Calculated properties

Ni<sub>2</sub>MnSi in Fm-3m, cubic by AM05 → theoretical band gap 0.00 eV
Zn<sub>3</sub>MgO<sub>4</sub> in Cm, monoclinic by mBJ → theoretical band gap 3.12 eV; vs experiment: Zn3MgO4 (alloy, P63mc): band gap 3.83 eV (film, optical absorption)
MoHfN<sub>2</sub> in P4/nmm, tetragonal by revPBE → theoretical band gap 0.00 eV
Pd<sub>2</sub>LaGe<sub>2</sub> in I4/mmm, tetragonal, at 8 GPa by PBEsol → theoretical band gap 0.00 eV; vs experiment: Pd2LaGe2 (I4/mmm) at ambient pressure: band gap 0 eV (a metal, no gap)
trigonal Se, at 4 GPa by HSE06@PBE → theoretical band gap 0.88 eV; vs experiment: Se (hexagonal, P3121) at ambient pressure: band gap 1.74 eV (300 K, direct)
In5GaN6 in P3m1 by r2SCAN (remark: doubtful: so small a gap may close between the k-points) → theoretical band gap 0.08 eV
PtZnF<sub>6</sub> in R-3, rhombohedral, -0.5% uniaxial strain along [11-20] by WC → theoretical band gap 2.09 eV
Sn<sub>3</sub>Ge<sub>3</sub>Si<sub>2</sub> in P3m1, trigonal, at 1.5 GPa by PBE → theoretical band gap 0.00 eV
La<sub>2</sub>SrP<sub>2</sub>Cl<sub>2</sub> in Cc, monoclinic, +1% biaxial strain in the (001) plane by PBE → theoretical band gap 1.15 eV
Pd<sub>4</sub>PtCo<sub>4</sub>Fe<sub>3</sub> in Pmm2, orthorhombic, -2.25% biaxial strain in the (010) plane, other dimensions held by PBEsol → theoretical band gap 0.00 eV
V<sub>4</sub>HfN<sub>5</sub> in Immm, orthorhombic by LDA → theoretical band gap 0.00 eV
NiCo<sub>2</sub>IrSi<sub>8</sub> in R3m, rhombohedral by SCAN → theoretical band gap 0.00 eV
MgGe<sub>2</sub>ZrO<sub>5</sub> in P3m1, trigonal, +1.5% biaxial strain in the (0001) plane, other dimensions held by optB88-vdW → theoretical band gap 0.87 eV
ZnCdO<sub>2</sub> in P1, triclinic, Cm order with 58% unlike pairs by LDA → theoretical band gap 0.00 eV
cubic perovskite AlLaO<sub>3</sub>, -1% uniaxial strain along [110] by GW (G0W0 from PBE) → theoretical band gap 4.65 eV; vs experiment: unstrained AlLaO3 (amorphous): band gap 5.6 eV
rock-salt LiCl in Fm-3m, +3% biaxial strain in the (111) plane by LDA → theoretical band gap 6.02 eV; vs experiment: unstrained LiCl (NaCl structure, Fm-3m): band gap 9.4 eV
NaBrF in I4/mmm, tetragonal, at 4.5 GPa by PBE0 → theoretical band gap 2.50 eV
Sn<sub>4</sub>In<sub>2</sub>CuAg<sub>9</sub> in Cm, monoclinic, +3% uniaxial strain along [100] by LDA → theoretical band gap 0.00 eV
CdMg<sub>3</sub>Ge<sub>2</sub>Si<sub>2</sub>N<sub>8</sub> in P1, triclinic, on the lattice of Mg3ZnGe2Si2N8 by mBJ → theoretical band gap 3.80 eV
VNBr in Cmmm, orthorhombic, at 6 GPa by HSEsol → theoretical band gap 0.00 eV
NiCo<sub>2</sub>RuSi<sub>8</sub> in Cm, monoclinic, at 12 GPa by LDA → theoretical band gap 0.00 eV
Zr<sub>2</sub>BaSrO<sub>6</sub> in P4/mmm, tetragonal by PBE → theoretical band gap 3.23 eV
SnGeS4, sheet, -1% uniaxial strain in its plane, at right angles to a shortest lattice vector by HSEsol → theoretical band gap 1.70 eV
TiSnTe<sub>4</sub> in P-3m1, trigonal by LDA → theoretical band gap 0.00 eV